DFT results

Q: What does DFT-r2SCAN give for YGa3N4 (yttrium gallium nitride) (Cmc2_1, orthorhombic)?
A: The atomic volume is 12.3 A^3/atom.

Task: estimate the r²SCAN+rVV10 result for LaSnTaO6 (lanthanum tin tantalum oxide) (Pna2_1, orthorhombic).
Answer: atomic volume 13.2 A^3/atom

Task: estimate the r²SCAN+rVV10 result for PtSn3O5 (platinum tin oxide) (C2/c, monoclinic).
Answer: atomic volume 13.3 A^3/atom

Q: What does DFT-r2SCAN give for Au2Ga2SiO4 (P1, triclinic)?
A: The atomic volume is 14.3 A^3/atom.

Task: estimate the DFT-r2SCAN result for BaLaSn2N3 (barium lanthanum tin nitride) (C2/m, monoclinic).
Answer: atomic volume 21.1 A^3/atom

Task: estimate the DFT-r2SCAN result for Mg3RuO5 (magnesium ruthenium oxide) (Cmc2_1, orthorhombic).
Answer: atomic volume 9.9 A^3/atom

Q: What does DFT-r2SCAN give for InZrTaN4 (R3m)?
A: The atomic volume is 13.5 A^3/atom.

Q: What does DFT-r2SCAN give for Rb2K4CdP2Te (R-3m, rhombohedral)?
A: The atomic volume is 40.9 A^3/atom.

Q: What does r²SCAN+rVV10 give for RhAu3Sb2 (P21/c)?
A: The atomic volume is 19.9 A^3/atom.

Task: estimate the DFT-r2SCAN result for LiNbO3-type manganese metatitanate.
Answer: atomic volume 10.7 A^3/atom
As measured, MnTiO3 (R-3) has a volume of 10.89 Å³/atom (diffraction).

Task: estimate the DFT-r2SCAN result for TaCo4Ge4 (tantalum cobalt germanide) (C2/m, monoclinic).
Answer: atomic volume 13.2 A^3/atom

Task: estimate the r²SCAN+rVV10 result for InSnGeN3 (Pmn2_1, orthorhombic) (spin-paired calculation).
Answer: atomic volume 15.1 A^3/atom

Q: What does DFT-r2SCAN give for Zr2GeN4 (Cmmm)?
A: The atomic volume is 12.4 A^3/atom.

Q: What does DFT-r2SCAN give for CaFe4As12 skutterudite?
A: The atomic volume is 16.9 A^3/atom.

Q: What does DFT-r2SCAN give for Pt2MoO7 (platinum molybdenum oxide) (P-1, triclinic)?
A: The atomic volume is 11.0 A^3/atom.

Task: estimate the DFT-r2SCAN result for Ag2HfIrO5 (silver hafnium iridium oxide) (P4_2/mcm, tetragonal).
Answer: atomic volume 15.2 A^3/atom

Task: estimate the r²SCAN+rVV10 result for indium(II) selenide (C2/m, monoclinic).
Answer: atomic volume 32.5 A^3/atom

Q: What does r²SCAN+rVV10 give for Mo5O14F2 (Cm)?
A: The atomic volume is 12.3 A^3/atom.

Task: estimate the DFT-r2SCAN result for AgCu2Se2 (silver copper selenide) (Pmma, orthorhombic).
Answer: atomic volume 19.1 A^3/atom

Q: What does DFT-r2SCAN give for Bi6TcO12 (bismuth technetium oxide) (P-1, triclinic)?
A: The atomic volume is 15.3 A^3/atom.

Q: What does DFT-r2SCAN give for intermetallic Hf4Mo (P2_13, cubic) (spin-paired calculation)?
A: The atomic volume is 20.9 A^3/atom.

Task: estimate the DFT-r2SCAN result for HfTiMoAu (P4/nmm).
Answer: atomic volume 17.6 A^3/atom

Task: estimate the DFT-r2SCAN result for NaCr4N4 (I4/m).
Answer: atomic volume 10.4 A^3/atom

Task: estimate the DFT-r2SCAN result for Zn3WO5 (zinc tungsten oxide) (P-62c, hexagonal).
Answer: atomic volume 13.0 A^3/atom